{"compound": "open-framework silicon (Si24)", "system": "+0.8% uniaxial strain along [001]", "experimental value": "unstrained Si (Fd-3m): volume = 20.02 Å³/atom (298 K, diffraction)", "method": "MS0", "volume [Å³ per atom]": 22}
{"compound": "InGa6N4As3", "space_group": "R3m", "method": "PET-OMat-S (machine-learned potential)", "volume [Å³ per atom]": 17}
{"compound": "InGa4As3Bi2", "space_group": "R3m, No. 160", "method": "PET-OMat-S (machine-learned potential)", "volume [Å³ per atom]": 29}
{"compound": "zinc tungstate", "space_group": "P2/c, No. 13", "system": "at 20 GPa", "experimental value": "ZnWO4 (P2/c) at ambient pressure: volume = 11.07 Å³/atom (293 K, diffraction)", "method": "DFT-r2SCAN", "volume [Å³ per atom]": 10}
{"compound": "Sr2YInTe4", "space_group": "P2/m, No. 10", "method": "DFT-r2SCAN", "volume [Å³ per atom]": 35}
{"compound": "IrSiP", "space_group": "Pmn21, No. 31", "system": "+1.5% biaxial strain in the (010) plane", "method": "PET-OMat-S (machine-learned potential)", "volume [Å³ per atom]": 16}
{"compound": "PN2F5", "space_group": "Immm, No. 71", "method": "PET-MAD-S 1.6+D3(BJ) (machine-learned potential)", "volume [Å³ per atom]": 14}
{"compound": "Mg3Pd4Ga2", "space_group": "P-3m1", "system": "-1.2% biaxial strain in the (0001) plane", "method": "DFT-PBEsol", "volume [Å³ per atom]": 15}
{"compound": "DyFe8Cd3", "space_group": "R3m, No. 160", "method": "DFT-PBE", "volume [Å³ per atom]": 15}
{"compound": "TiP-type HfAs", "space_group": "P63/mmc, No. 194", "system": "+2% biaxial strain in the (0001) plane", "method": "PET-OMat-S (machine-learned potential)", "volume [Å³ per atom]": 20}
{"compound": "Hf2ZrSn2Te10", "space_group": "P-3m1, No. 164", "method": "rev-vdW-DF2", "volume [Å³ per atom]": 31}
{"compound": "Sb4Se3", "space_group": "R-3m", "method": "DFT-PBEsol", "remark": "doubtful: it relaxed to a cell whose proportions differ from the given one's by over 8%", "volume [Å³ per atom]": 27}